First-principles data

| Crystal | Space group | Case | experimental value | Functional | Remark | Result |
|---|---|---|---|---|---|---|
| KNiF3 | I4/mcm | - | KNiF3 (perovskite, Pm-3m): ordered moment 2.2 μB (for Ni) | PBEsol+U | not the ground state | largest spin moment on one atom 1.889 μB |
| CdZnO2 | P3m1 | - | - | r2SCAN+rVV10 | doubtful: it includes the strain energy of another functional's geometry | energy relative to the Cm (form 1) structure 18.28 meV/atom |
| CFKO3Sr | P-6m2 | uniaxial [0001] strain of +4.5% | unstrained CFKO3Sr (P-6m2): size of the birefringence 0.1049 (at 1064 nm, refractive indices measured at five wavelengths) | PBE+D3(BJ)-ATM | - | lowest optical phonon at the zone centre (negative if imaginary) 75.57 cm⁻¹; mean electronic relative permittivity 2.299; long-wavelength refractive index (mean over directions) 1.516; birefringence (extraordinary less ordinary index) -0.120 |
| Fe3RuW2 | Ama2 | - | - | MACE-MPA-0 (machine-learned potential) | - | bulk modulus 280 GPa |
| BaFe2O6Sn | P4/mmm | - | - | PET-OMat-S (machine-learned potential) | - | shear modulus (Hill average) 51.90 GPa; Young's modulus (Hill average) 138.5 GPa; elastic constant C11 170.7 GPa; elastic constant C12 134.5 GPa; elastic constant C13 103.8 GPa; elastic constant C33 234.7 GPa |
| LaO3Y | P3m1 | - | - | DFT (PBE) | - | bulk modulus 121 GPa |
| CSnTeZn | I212121 | (001) plane strained biaxially by -1% | - | DFT (PBE) | - | calculated band gap 0.00 eV |
| HfNbTi2O8 | Cmm2 | - | - | DFT (r2SCAN) | - | largest spin moment on one atom 0.401 μB |
| PbBi2SnO6 | R32 | at 5 GPa | - | DFT (PBEsol) | - | lattice constant a 6.059 Å; lattice constant c 14.75 Å; density 8.923 g/cm³; mean distance to the nearest neighbour 2.122 Å; shortest distance from Bi to its first shell of neighbours 2.221 Å; longest distance from Bi to its first shell of neighbours 2.415 Å |
| cubic Br3CsPb | Pm-3m | - | - | DFT (LDA) | - | mean electron effective mass 0.20 m_e |
| CaO6SnSrTi | Pmmm | 7.5 GPa | - | DFT (PBEsol) | - | lattice constant a 3.912 Å; lattice constant b 5.508 Å; lattice constant c 5.524 Å; density 5.443 g/cm³; mean distance to the nearest neighbour 2.090 Å; shortest distance from Sr to its first shell of neighbours 2.754 Å |
| B1 NZr | - | (001) plane strained biaxially by +3% | unstrained NZr (Fm-3m): volume 11.99 Å³/atom (diffraction) | DFT (PBE) | - | volume 12.7 Å³/atom |
| AsGaInN | R3m | (11-20) plane strained biaxially by -1% | - | DFT (PBEsol) | - | volume 18.6 Å³/atom |
| GeO4Ti | Cmmm | at the lattice parameters of SnGeO4 | - | DFT (PBE) | without LO-TO splitting | highest zone-center phonon frequency 680 cm-1 |
| Ga2Y | P6/mmm | - | volume 21.10 Å³/atom (diffraction) | DFT (r2SCAN) | - | volume 20.9 Å³/atom |
| Ca2NbO6Sc | P4/mmm | 4.5 GPa | - | DFT (PBEsol) | - | lattice constant a 3.952 Å; lattice constant c 7.952 Å; density 4.198 g/cm³; mean distance to the nearest neighbour 2.083 Å; shortest distance from Sc to its first shell of neighbours 1.976 Å; longest distance from Sc to its first shell of neighbours 2.052 Å |
| Cl3NbO | P-421m | uniaxial [100] strain of +2.4% | - | HSE06@PBE | - | calculated band gap 4.52 eV |
| NiO | R-3m | (0001) plane strained biaxially by +1% | unstrained NiO (NaCl type, rhombohedrally distorted, R-3m): ordered moment 1.8 μB (for Ni) | BLYP | - | largest spin moment on one atom 1.336 μB |
| W2SSe3 | P3m1 | - | - | PBE+D3(BJ) | - | volume 19.2 Å³/atom |
| NbO5Ta | P2/m | (001) plane strained biaxially by +2.4% | - | DFT (PBEsol) | doubtful | hole mass (harmonic mean over directions) 5.639 m_e |
| FeMnNi2 | Imm2 | (001) plane strained biaxially by +1.5% | - | MEAM (force field) | - | energy relative to the unstrained cell 3.177 meV/atom; mean in-plane stress, positive in tension 2.815 GPa |
| Al2AsInP2 | Cm | - | - | PET-MAD-S 1.6 (machine-learned potential) | - | bulk modulus 69 GPa |
| ordered Zr0.5Ti0.5O2 | P-4m2 | - | Zr0.5Ti0.5O2 (alloy, Pbcn): band gap 3.65 eV (diffuse reflectance at room temperature) | DFT (r2SCAN) | - | calculated band gap 2.78 eV |
| CrFeLuO4 | R3m | uniaxially strained by +3.6% along [0001], zero transverse strain | - | DFT (PBE) | - | density of states within about 0.2 eV of the Fermi level 0.669 states/eV per atom; spin polarisation near the Fermi level -59.07 %; largest spin moment on one atom 3.698 μB; energy relative to the unstrained cell 10.61 meV/atom; uniaxial stress, positive in tension 7.500 GPa |
| LiS2Sc | R-3m | - | - | PET-OMat-S (machine-learned potential) | - | formation energy -1.78 eV/atom |
| Nb2S5 | I4/mmm | - | - | SevenNet-0 (machine-learned potential) | - | volume 34.5 Å³/atom |
| rutile HfO2 | P42/mnm | +3% (001) biaxial strain, out-of-plane dimension fixed | - | DFT (LDA) | - | energy relative to the unstrained cell 32.78 meV/atom; mean in-plane stress, positive in tension 13.46 GPa |
| AuGe2 | Fm-3m | - | - | PET-MAD-S 1.6 (machine-learned potential) | - | volume 20.5 Å³/atom |
| ordered Si0.5Ge0.5 | P-3m1 | (0001) plane strained biaxially by +4.5% | - | PET-OMAD-S (machine-learned potential) | - | energy relative to the unstrained cell 42.91 meV/atom; mean in-plane stress, positive in tension 6.645 GPa |
| Ge2HfO8Zr | I-4 | uniaxially strained by -4.5% along [001], zero transverse strain | - | DFT (PBEsol) | - | mean distance to the nearest neighbour 1.827 Å; shortest distance from Zr to its first shell of neighbours 2.134 Å; longest distance from Zr to its first shell of neighbours 2.182 Å |
| N2SiZn | P3m1 | 4.5 GPa | - | PET-OMAD-S (machine-learned potential) | without LO-TO splitting | highest zone-center phonon frequency 1020 cm-1 |
| h-BN | - | - | - | DFT (LDA) | - | mean electron effective mass 0.48 m_e |